| crystal | symmetry | method | volume [Å³/atom] | experimental value |
|---|---|---|---|---|
| TaNbP2 | Cm | DFT-PBEsol | 15.5 | - |
| delta′-dititanium nitride | - | MACE-MPA-0 (machine-learned potential) | 12.9 | volume = 12.58 Å³/atom (diffraction) |
| ordered Sn₀.₅Si₀.₅O₂ | C2 | SevenNet-l3i5+D3(BJ) (machine-learned potential) | 17.4 | - |
| lithium bismuth niobium oxide (Li₂BiNbO₆) | R3 | DFT-PBE | 11.4 | - |
| ordered KSn₁.₂₅Si₁.₇₅P₃ | Pm | PET-OMAD-S (machine-learned potential) | 23.7 | - |
| rock-salt GaN | Fm-3m | DFT-PBE | 9.8 | GaN (P63mc): volume = 11.52 Å³/atom (diffraction) |
| Ti₂CN | Pmmn | DFT-PBEsol | 9.6 | - |
| ordered Ge₀.₅SiSn₀.₅C | Cm | PET-OMat-S (machine-learned potential) | 15.4 | - |